Calculated properties

formula & symmetry & case & lab value & functional & remark & result \\
\hline
CrMo2SiN2 & P4mm & - & - & LAK & - & density of states N(E) averaged over approximately E$_F$ ± 0.2 eV 0.448 states/eV per atom \\
ZrNH & P4/nmm & - & - & r2SCAN meta-GGA & - & energy relative to the F$\bar{4}$3m ordering 181.1 meV per atom \\
NiNb$_4$ & C2/m & - & - & DFT (PBEsol) & - & density of states N(E) averaged over approximately E$_F$ ± 0.2 eV 0.939 states/eV per atom \\
Ca$_2$IrZnC & P4/mmm & at 15 GPa & - & HSE06 hybrid DFT & - & calculated band-gap energy 0.0 eV \\
NiAs-type AlAs & P63/mmc & -1% biaxial strain in the (0001) plane & unstrained AlAs (F-43m): band gap = 2.16 eV & r2SCAN+D3(BJ) & - & calculated band-gap energy 0.0 eV \\
RuIr & P$\bar{3}$m1 & - & - & rev-vdW-DF2 & - & Fermi velocity averaged over the Fermi surface 5.151 10⁵ m/s \\
Hf5FeAg4 & P4/mmm & - & - & HSE06 hybrid DFT & doubtful: the cell isn't fully relaxed & V/N 19 Å³ per atom \\
Rb$_3$NiH$_6$ & Fm$\bar{3}$m & - & - & AM05 & - & V/N 16 Å³ per atom \\